Computed values

## KCuCl2 (I-42d, tetragonal), ε_biax = -1.5% in the (001) plane
CHGNet 0.3.0 (machine-learned potential) results
mean atomic volume: 24.7 Å^3/atom

## NiAu7 (Fm-3m, cubic)
DFT (PBEsol) results
mean atomic volume: 16.2 Å^3/atom

## CaMgAu2Ga (F222, orthorhombic)
HSEsol results
mean atomic volume: 20.8 Å^3/atom

## Ga2AlBP4 (Amm2, orthorhombic)
MACE-MPA-0 (machine-learned potential) results
mean atomic volume: 18.5 Å^3/atom

## SrInSn (P63mc, hexagonal)
PET-OMat-S (machine-learned potential) results
mean atomic volume: 31.0 Å^3/atom

## In2Ga2Al2Sb5As (P1, triclinic)
DFT-LDA results
mean atomic volume: 28.7 Å^3/atom

## GeSi2 (Fddd, orthorhombic)
DFT (PBEsol) results
mean atomic volume: 16.0 Å^3/atom

## ordered Mg0.25Hg0.75S0.5Te0.5 (R3m, rhombohedral)
r2SCAN+rVV10 results
mean atomic volume: 29.6 Å^3/atom

## ordered HgSi0.25Ge0.75Te (P3m1, trigonal), ε_biax = -2.25% in the (0001) plane
PET-OMat-S (machine-learned potential) results
mean atomic volume: 29.4 Å^3/atom

## 3R-WSe2 (R3m, rhombohedral)
DFT-LDA results
mean atomic volume: 19.5 Å^3/atom
measured: WSe2 (P63/mmc): volume 20.26 Å³/atom (diffraction)

## zincblende GaAs (F-43m, cubic)
WC results
mean atomic volume: 23.0 Å^3/atom
measured: volume 22.59 Å³/atom (diffraction)

## ordered Sc0.25Ga0.25Al0.5N (P4mm, tetragonal), at 2 GPa
DFT (PBEsol) results
mean atomic volume: 9.3 Å^3/atom

## BaRhNiGa2 (I-4m2, tetragonal)
rVV10 results
mean atomic volume: 21.2 Å^3/atom

## Ti2Ge5C7 (R3m, rhombohedral)
r2SCAN+D3(BJ)-ATM results
mean atomic volume: 12.2 Å^3/atom

## LaHf2NbO8 (I-4)
r2SCAN+rVV10 results
mean atomic volume: 12.3 Å^3/atom

## stannite Ag2ZnSiSe4 (I-42m, tetragonal)
PET-OMat-S (machine-learned potential) results
mean atomic volume: 24.9 Å^3/atom

## wurtzite CdTe (P63mc), -0.5% uniaxial strain along [0001]
r2SCAN meta-GGA results
mean atomic volume: 35.2 Å^3/atom
measured: unstrained CdTe (F-43m): volume 34.01 Å³/atom (diffraction)

## YZrN2 (P4/mmm, tetragonal)
r2SCAN meta-GGA results
mean atomic volume: 13.2 Å^3/atom

## RbCuCl2 (C2/m, monoclinic)
DFT (PBEsol) results
mean atomic volume: 39.6 Å^3/atom

## AlGaSnI6 (R3), -0.5% uniaxial strain along [1-100]
HSE06+D3(BJ) results
mean atomic volume: 38.2 Å^3/atom

## Sc3AgGa2 (P4/mmm)
PET-OMat-S (machine-learned potential) results
remark: doubtful: it relaxed to a cell whose proportions differ from the given one's by over 8%
mean atomic volume: 19.3 Å^3/atom

## Cs2TiSe3 (Cmcm, orthorhombic), ε_biax = -2% in the (010) plane
DFT (PBEsol) results
mean atomic volume: 32.8 Å^3/atom

## La3ZnIn2 (P4/mmm), +1.5% biaxial strain in the (001) plane
HSE06 hybrid DFT results
mean atomic volume: 30.1 Å^3/atom

## LiScSSe (P3m1)
WC results
mean atomic volume: 20.7 Å^3/atom

## AlPS4 (I-4, tetragonal)
MACE-MPA-0 (machine-learned potential) results
mean atomic volume: 23.4 Å^3/atom
measured: AlPS4 (P222): volume 23.99 Å³/atom (diffraction)

## Ca4BiTe2Br (I4/mmm, tetragonal)
PBEsol0 results
mean atomic volume: 31.3 Å^3/atom

## Li2MgSnSe4 (P2/m, monoclinic)
PET-OMAD-S+D3(BJ) (machine-learned potential) results
mean atomic volume: 19.3 Å^3/atom

## HgCd2S3 (I-4m2)
DFT-LDA results
mean atomic volume: 24.1 Å^3/atom

## ordered In1.5Ga0.5Te5 (Cm, monoclinic)
r2SCAN+D3(BJ) results
mean atomic volume: 34.5 Å^3/atom

## YV2Ga2 (I4/mmm, tetragonal)
AM05 results
mean atomic volume: 17.0 Å^3/atom

## PtAlGe (F-43m)
MS-PBEl results
mean atomic volume: 17.4 Å^3/atom

## Ag2HgSnS4 (I-42m, tetragonal)
B1WC results
mean atomic volume: 23.9 Å^3/atom